compound & space group & system & lab value & method & remark & result \\
\hline
monoclinic Al2 In1 N4 Sc1 & C2/m & Cd$_{\mathrm{Al}}$, 1 out of 8 & - & r2SCAN+rVV10 & - & calculated widest gap in the density of states around E$_{F}$ 2.101 eV; calculated energy separation between the highest filled and lowest empty states 0.000 eV \\
RbCuC2 & P42/mmc & - & - & HSE06 & - & calculated widest gap in the density of states around E$_{F}$ 3.128 eV; calculated energy separation between the highest filled and lowest empty states 3.128 eV \\
I6 In1 Y1 & - & Va$_{\mathrm{I}}^{0}$ in a sheet, 32 atoms per supercell & - & PBEsol & - & calculated widest gap in the density of states around E$_{F}$ 1.365 eV; calculated energy separation between the highest filled and lowest empty states 0.198 eV \\
triclinic Cl8 I3 Sb1 & P$\bar{1}$ & - & - & rev-vdW-DF2 & - & calculated widest gap in the density of states around E$_{F}$ 0.794 eV; calculated energy separation between the highest filled and lowest empty states 0.794 eV \\
orthorhombic strontium orthostannate (Sr$_{2}$SnO$_{4}$) & Pbam & Va$_{\mathrm{Sn}}^{0}$, 28 atoms per supercell & undoped Sr2SnO4 (Cmce): optical gap = 4.6 eV (roughly, at an unstated temperature, by optical absorption) & GW (G₀W₀@HSE06) & doubtful & calculated widest gap in the density of states around E$_{F}$ 2.530 eV \\
Zn2SiO4-V & Imma & Se substituting for O (site 1 of 4), 1 in 16 & undoped Zn2SiO4 (willemite, R-3): band gap = 5.4 eV & r2SCAN+rVV10 & - & calculated widest gap in the density of states around E$_{F}$ 1.803 eV; calculated energy separation between the highest filled and lowest empty states 1.803 eV \\
rhombohedral Sc1 Te2 Tl1 & R$\bar{3}$m & - & - & HSE06 & - & calculated widest gap in the density of states around E$_{F}$ 0.661 eV; calculated energy separation between the highest filled and lowest empty states 0.661 eV \\
GaAlNP & Pmn21 & Mn substituting for Al, 12.5% Mn & - & HISS & - & calculated widest gap in the density of states around E$_{F}$ 0.517 eV; calculated energy separation between the highest filled and lowest empty states 0.517 eV; total magnetic moment per cell 4 μB; maximum local spin moment 3.869 μB \\